First-principles data

| Formula | Space group | Method | Result | experimental value |
|---|---|---|---|---|
| CoIrO₄ | Cmmm | r2SCAN+U | C44 83.8 GPa; C55 101 GPa; C66 28.5 GPa | - |
| Sr3LaRh8 | R3m | r²SCAN | plasma frequency ωp 4.12 eV; Fermi velocity vF (rms) 3.43 ×10⁵ m/s; ρλ 11.2 ×10⁻¹⁶ Ω m²; ωp,min 3.95 eV; largest principal plasma frequency 4.20 eV; resistivity–mean free path product along the best axis 10.7 ×10⁻¹⁶ Ω m² | - |
| LaYIn₆ | P4/mmm | r²SCAN | optical absorption per unit volume of a small spherical particle in water between 400 and 700 nm 15 μm²/μm³; optical absorption per unit volume of a small spherical particle in water between 700 and 1350 nm 3.5 μm²/μm³ | - |
| BaPaO3 | Pm-3m | r²SCAN | m*_DOS (electrons) 0.94 mₑ; effective density of states at the conduction band edge at 300 K 2.3e+19 cm⁻³; CB1–CB2 separation within the CBM spin channel 0.00 eV; mdh* 29 mₑ; VB effective density of states at 300 K 3.9e+21 cm⁻³ | - |
| BaLa₄S₅ | C2/m | r2SCAN+rVV10 | Ba 5d contribution to N(EF) in states per eV per Ba atom 0.47; La 5d contribution to N(EF) in states per eV per La atom 0.78; La 4f contribution to N(EF) in states per eV per La atom 0.18; S 3p contribution to N(EF) in states per eV per S atom 0.055 | - |
| Ni2FeTe3 | P21/m | r2SCAN+rVV10 | dNN(Ni–Te) 2.47 angstrom; dNN(Fe–Te) 2.62 angstrom | - |
| CaLaMg4Pt2 | Amm2 | r²SCAN | ρ × λ (worst axis) 36.9 ×10⁻¹⁶ Ω m² | - |
| La₆Sb₃P₂Te | C2/m | r2SCAN+rVV10 | λ at the reflectance dip 580 nm; reflectance at the dip 32 % | - |
| Mg₄ZnIn₇ | P3̄m1 | r²SCAN | hyperbolic window width 0.00 eV; mean interband ε″ (800–2500 nm) 70 | - |
| CrRh₁₂Pt₃ | P4/mmm | r²SCAN | atomic volume 14.0 Å3/atom | - |
| CaCeReH₆ | F4̄3m | HSE | computed band gap Eg 2.64 eV | - |
| Ti₂TaPtN | P4/mmm | r²SCAN | Ti magnetic moment 0.23 μ_B; Ta magnetic moment 0.10 μ_B | - |
| U(BH₄)₃ | Fm3̄c | r²SCAN | average U Bader charge 2.08 e; average B Bader charge 1.80 e; average H Bader charge -0.62 e | - |
| La2YCuS5 | Pnma | r²SCAN | atomic volume 22.3 Å3/atom | - |
| ThCr2Si2-type SrPd₂Sb₂ | - | HSE | bandgap calculated with spin–orbit coupling (SOC) 0.00 eV | band gap = 0 eV (ThCr2Si2 type, a metal, no gap) |
| ordered YSe₀.₂₅S₀.₇₅ | P6₃/mmc | r²SCAN | optical dielectric constant (real part, 633 nm) -11; imaginary part of the relative permittivity at 633 nm 5.7 | - |
| Ba₄SbAsBr₂ | P2/m | r2SCAN+rVV10 | me* at 18° from the (100) plane normal 0.43 mₑ; me*[010] 0.44 mₑ; me* at 18° from c 0.48 mₑ | - |
| Rb2Al2Sb2O7 | P-3m1 | r²SCAN | effective mass of electrons 0.75 mₑ | - |
| FeNi | I4₁/amd | r²SCAN | atomic volume 11.3 Å3/atom | FeNi (P4/mmm): volume = 11.49 Å³/atom (diffraction) |
| Fe₃Ni₂ | Immm | r²SCAN | heat of formation -0.05 eV atom⁻¹ | - |
| Pt₁₂In₃Ge | P4/mmm | r²SCAN | CIELAB lightness 85; redness (a*) -2; yellowness (b*) 5; chroma C* 5 | - |
| Sc₉Hf₂Zr | P4/mmm | r²SCAN | heat of formation 0.11 eV atom⁻¹ | - |
| C₁₈H₁₈Eu₂N₂O₂₂ | P1̄ | r2SCAN+rVV10 | shear modulus μ 14.4 GPa; Young's modulus of elasticity 36.6 GPa; ν 0.27; density 2.52 g/cm3; hydrostatic bulk modulus 20.6 GPa; universal anisotropy index A^U 5.3 | - |
| La₃BiNTe | P2₁/m | r2SCAN+rVV10 | CIELAB lightness 62; redness (a*) -1; yellowness (b*) 0.00; chroma C* 1 | - |